First-principles data

r2SCAN meta-GGA gives Zr8C2O (#12) an average volume per atom of 18.1 Å3/atom.

r2SCAN+rVV10 predicts that SnOF2 (#29) has an average volume per atom of 12.5 Å3/atom.

r2SCAN+rVV10 predicts that C9H15NO7S (#1) has an average volume per atom of 8.4 Å3/atom. In experiments on it, the volume is 8.82 Å³/atom (150 K, diffraction).

r2SCAN+rVV10 gives Cs2Na2P2Se6 (#12) an average volume per atom of 32.8 Å3/atom.

r2SCAN+rVV10 predicts that C5H11NO2S (#4) has an average volume per atom of 8.7 Å3/atom. In experiments on it, the volume is 9.02 Å³/atom (diffraction).

r2SCAN meta-GGA predicts that Ba2Zn2In (#71) has an average volume per atom of 31.7 Å3/atom.

r2SCAN meta-GGA predicts that Ca4CuP3 (P63/mmc) has an average volume per atom of 23.4 Å3/atom.

r2SCAN+rVV10 gives Ag3SnSe4 (#121) an average volume per atom of 26.7 Å3/atom.

r2SCAN+U gives Sr2EuCu2RuO8 (P4/mmm) an average volume per atom of 12.3 Å3/atom.

r2SCAN meta-GGA predicts that Mn2ZnC (#160) has an average volume per atom of 11.4 Å3/atom.

r2SCAN+U predicts that CdInNpBr6 (#163) has an average volume per atom of 37.0 Å3/atom.

r2SCAN+rVV10 predicts that C8H6S2 (P21/c) has an average volume per atom of 11.5 Å3/atom. Measurements on it find a volume of 11.85 Å³/atom (173 K, diffraction).